Simulation summary

We ran r2SCAN on CdHgS2 in P3m1, no. 156 and found that its unit-cell edge length a is 4.180 Å, its lattice constant c is 13.60 Å, its density ρ is 6.086 g/cm3 and its average nearest-neighbor distance ⟨d_NN⟩ is 2.554 Å.
We ran r2SCAN on InGaN2 in R3m (at 8 GPa) and found that its unit-cell edge length a is 3.305 Å, its lattice constant c is 16.38 Å, its density ρ is 6.833 g/cm3, its average nearest-neighbor distance ⟨d_NN⟩ is 1.968 Å, its min. In–1NN distance is 2.083 Å and its longest In bond length in the first coordination shell is 2.140 Å.
When Se3TeW2 in P3m1, no. 156 (ε_biax = +1.5% in the (0001) plane) is calculated with r2SCAN+rVV10, the unit-cell edge length a is 3.406 Å, the lattice constant c is 13.33 Å, the density ρ is 9.077 g/cm3, the average nearest-neighbor distance ⟨d_NN⟩ is 2.577 Å, the min. Te–1NN distance is 2.709 Å and the longest Te bond length in the first coordination shell is 2.709 Å.
When AuC4CuRb2 in Pmmm, no. 47 (external pressure of 0.5 GPa) is calculated with HSE06, the unit-cell edge length a is 4.928 Å, the b-axis lattice constant is 5.168 Å, the lattice constant c is 8.199 Å, the density ρ is 3.814 g/cm3, the average nearest-neighbor distance ⟨d_NN⟩ is 1.916 Å and the min. C–1NN distance is 1.233 Å.
We ran PBEsol on Mn3GaN in P4/mmm (remark: not the ground state) and found that its unit-cell edge length a is 3.741 Å, its lattice constant c is 3.732 Å, its density ρ is 7.903 g/cm3 and its average nearest-neighbor distance ⟨d_NN⟩ is 2.023 Å.
When Pt4Ru in I4/m, no. 87 is calculated with r2SCAN, the unit-cell edge length a is 6.180 Å, the lattice constant c is 3.903 Å, the density ρ is 19.64 g/cm3 and the average nearest-neighbor distance ⟨d_NN⟩ is 2.738 Å.
When InCdGaF6 in P312 (+3.6% biaxial strain in the (0001) plane) is calculated with r2SCAN, the unit-cell edge length a is 5.809 Å, the lattice constant c is 5.275 Å, the density ρ is 4.427 g/cm3, the average nearest-neighbor distance ⟨d_NN⟩ is 2.049 Å, the min. Ga–1NN distance is 1.917 Å and the longest Ga bond length in the first coordination shell is 1.917 Å.
We ran HSE06 on In5GaP4Sb2 in C222 (-0.5% uniaxial strain along [010]) and found that its unit-cell edge length a is 6.047 Å, its b-axis lattice constant is 18.04 Å, its lattice constant c is 6.047 Å, its density ρ is 5.092 g/cm3, its average nearest-neighbor distance ⟨d_NN⟩ is 2.547 Å and its min. In–1NN distance is 2.573 Å.
We ran r2SCAN+D3(BJ) on As2BiSb in R3m, no. 160 and found that its unit-cell edge length a is 4.014 Å, its lattice constant c is 24.10 Å, its density ρ is 7.117 g/cm3, its average nearest-neighbor distance ⟨d_NN⟩ is 2.743 Å, its min. As–1NN distance is 2.712 Å and its longest As bond length in the first coordination shell is 2.773 Å.
When B2BaGa2O7 in R32, no. 155 is calculated with r2SCAN, the unit-cell edge length a is 5.033 Å, the lattice constant c is 25.67 Å, the density ρ is 3.629 g/cm3, the average nearest-neighbor distance ⟨d_NN⟩ is 1.577 Å and the mean interatomic distance between gallium and its 4 nearest neighbouring atoms is 1.827 Å.
When Ga4HgSb4Te in R3m, no. 160 (-2% uniaxial strain parallel to [11-20]) is calculated with r2SCAN, the unit-cell edge length a is 4.377 Å, the lattice constant c is 54.42 Å, the density ρ is 6.118 g/cm3, the average nearest-neighbor distance ⟨d_NN⟩ is 2.655 Å, the min. Ga–1NN distance is 2.631 Å and the longest Ga bond length in the first coordination shell is 2.671 Å.
We ran r2SCAN+D3(BJ) on BiSbSeTe2 in P2/m, no. 10 (+0.75% uniaxial strain parallel to [010]) and found that its unit-cell edge length a is 7.359 Å, its b-axis lattice constant is 4.278 Å, its lattice constant c is 10.47 Å, its density ρ is 6.885 g/cm3, its average nearest-neighbor distance ⟨d_NN⟩ is 3.001 Å and its min. Bi–1NN distance is 3.047 Å.
When GaAl3N4 in P-4m2 is calculated with r2SCAN, the unit-cell edge length a is 3.115 Å, the lattice constant c is 8.787 Å, the density ρ is 4.025 g/cm3, the average nearest-neighbor distance ⟨d_NN⟩ is 1.898 Å, the min. Al–1NN distance is 1.887 Å and the longest Al bond length in the first coordination shell is 1.896 Å.
When CoFe (Pm-3m) is measured, a = 2.85 Å (simple cubic) and the density is 8.23 g/cm³ (wairauite, calculated from X-ray cell). We ran r2SCAN on CsCl-type CoFe and found that its unit-cell edge length a is 2.838 Å, its density ρ is 8.339 g/cm3, its average nearest-neighbor distance ⟨d_NN⟩ is 2.458 Å, its min. Co–1NN distance is 2.458 Å and its longest Co bond length in the first coordination shell is 2.458 Å.
We ran HSE06 on AlGaIn2Se4 in Cm, no. 8 and found that its unit-cell edge length a is 6.366 Å, its b-axis lattice constant is 12.73 Å, its density ρ is 4.717 g/cm3, its average nearest-neighbor distance ⟨d_NN⟩ is 2.549 Å, its angle β between the conventional lattice vectors a and c is 119.2 ° and its min. Al–1NN distance is 2.369 Å.
When Pt3V2Zn in P4/mmm, no. 123 (+1.5% uniaxial strain parallel to [001]) is calculated with r2SCAN, the unit-cell edge length a is 2.717 Å, the lattice constant c is 11.51 Å, the density ρ is 14.71 g/cm3, the average nearest-neighbor distance ⟨d_NN⟩ is 2.687 Å, the min. Pt–1NN distance is 2.672 Å and the longest Pt bond length in the first coordination shell is 2.738 Å.
We ran r2SCAN on IrMg4RhSn2 in P-6m2, no. 187 and found that its unit-cell edge length a is 4.530 Å, its lattice constant c is 8.637 Å, its density ρ is 6.812 g/cm3 and its average nearest-neighbor distance ⟨d_NN⟩ is 2.716 Å.
When TiSi5Mo2Ru4 in I4/mmm is calculated with r2SCAN, the unit-cell edge length a is 4.176 Å, the lattice constant c is 18.07 Å, the density ρ is 8.271 g/cm3 and the average nearest-neighbor distance ⟨d_NN⟩ is 2.546 Å.
We ran r2SCAN on CaPbSr2Te4 in P2/m, no. 10 (+0.5% uniaxial strain parallel to [001]) and found that its unit-cell edge length a is 8.052 Å, its b-axis lattice constant is 4.654 Å, its lattice constant c is 8.128 Å, its density ρ is 5.394 g/cm3, its average nearest-neighbor distance ⟨d_NN⟩ is 3.270 Å and its min. Pb–1NN distance is 3.277 Å.
As measured, CaCl2 (Pnnm) has a = 6.261, b = 6.429, c = 4.167 Å (298 K, X-ray powder diffraction, on the paper's own axes) and a density of 2.15 g/cm³ (hydrophilite). When hydrophilite (calcium dichloride) is calculated with r2SCAN, the unit-cell edge length a is 6.238 Å, the b-axis lattice constant is 6.493 Å, the lattice constant c is 4.158 Å, the density ρ is 2.188 g/cm3, the average nearest-neighbor distance ⟨d_NN⟩ is 2.745 Å and the closest interatomic contact involving calcium is 2.745 Å.
When Ag2BeGeSeTe3 in P1, no. 1 (ε_biax = -1.5% in the (001) plane) is calculated with HSE06, the unit-cell edge length a is 6.066 Å, the b-axis lattice constant is 6.161 Å, the lattice constant c is 7.150 Å, the density ρ is 5.848 g/cm3, the average nearest-neighbor distance ⟨d_NN⟩ is 2.441 Å and the min. Ag–1NN distance is 2.655 Å.
When Ag5Al3 in P4/mmm, no. 123 is calculated with r2SCAN, the unit-cell edge length a is 6.041 Å, the lattice constant c is 3.578 Å, the density ρ is 7.888 g/cm3 and the average nearest-neighbor distance ⟨d_NN⟩ is 2.764 Å.
When Hf2NbSe2Te4 in P3m1, no. 156 is calculated with r2SCAN+rVV10, the unit-cell edge length a is 3.794 Å, the lattice constant c is 19.90 Å, the density ρ is 7.485 g/cm3 and the average nearest-neighbor distance ⟨d_NN⟩ is 2.783 Å.
When GaMo6Pt in Pm-3, no. 200 is calculated with r2SCAN, the unit-cell edge length a is 4.964 Å, the density ρ is 11.41 g/cm3 and the average nearest-neighbor distance ⟨d_NN⟩ is 2.520 Å.
When O5Sr2W in C2/c, no. 15 (ε_biax = +1.2% in the (001) plane) is calculated with HSE06, the unit-cell edge length a is 11.51 Å, the b-axis lattice constant is 5.769 Å, the lattice constant c is 7.701 Å, the density ρ is 6.076 g/cm3, the average nearest-neighbor distance ⟨d_NN⟩ is 2.056 Å and the min. W–1NN distance is 1.906 Å.
When Al4InP5 in R3m, no. 160 (ε_biax = -0.5% in the (0001) plane) is calculated with r2SCAN, the unit-cell edge length a is 3.908 Å, the lattice constant c is 48.32 Å, the density ρ is 2.944 g/cm3, the average nearest-neighbor distance ⟨d_NN⟩ is 2.377 Å, the min. In–1NN distance is 2.475 Å and the longest In bond length in the first coordination shell is 2.548 Å.
In experiments on SnS (orthorhombic, Pnma) at ambient pressure, the density is 5.08 g/cm³. We ran r2SCAN+rVV10 on tin(II) sulfide in Cmc21, no. 36 (external pressure of 2 GPa) and found that its unit-cell edge length a is 3.975 Å, its b-axis lattice constant is 11.22 Å, its lattice constant c is 4.174 Å, its density ρ is 5.378 g/cm3, its average nearest-neighbor distance ⟨d_NN⟩ is 2.595 Å and its min. Sn–1NN distance is 2.595 Å.
We ran r2SCAN on AlMoV4 in P4/mmm, no. 123 and found that its unit-cell edge length a is 3.076 Å, its lattice constant c is 8.812 Å, its density ρ is 6.506 g/cm3 and its average nearest-neighbor distance ⟨d_NN⟩ is 2.588 Å.
We ran HSE06+D3 on BiF6NO2 in Cmmm, no. 65 (external pressure of 6 GPa) (remark: doubtful: two programs disagree under rVV10) and found that its unit-cell edge length a is 6.725 Å and its relative volume change is -18.01 %.
We ran r2SCAN on ScNiSn in P63mc and found that its unit-cell edge length a is 4.347 Å, its lattice constant c is 6.668 Å, its density ρ is 6.766 g/cm3 and its average nearest-neighbor distance ⟨d_NN⟩ is 2.643 Å.
We ran r2SCAN on half-Heusler TiCoAs in F-43m (at 12 GPa) and found that its unit-cell edge length a is 5.459 Å, its density ρ is 7.420 g/cm3, its average nearest-neighbor distance ⟨d_NN⟩ is 2.364 Å, its min. Co–1NN distance is 2.364 Å, its longest Co bond length in the first coordination shell is 2.364 Å and its relative volume change is -5.750 %.
When In5P3Sb2 in Imm2 is calculated with r2SCAN, the unit-cell edge length a is 4.354 Å, the b-axis lattice constant is 21.88 Å, the lattice constant c is 6.131 Å, the density ρ is 5.178 g/cm3 and the average nearest-neighbor distance ⟨d_NN⟩ is 2.608 Å.